Calculated properties

[DFT-PBEsol] lead metavanadate [P-31m]: formation energy = -2.1 eV per atom [experiment: PbV2O6 (Pnma): formation enthalpy = -1842 kJ/mol (room-temperature solution calorimetry)]
[AM05] WPb3S4Se4 [R3m]: theoretical direct band gap = 0.504 eV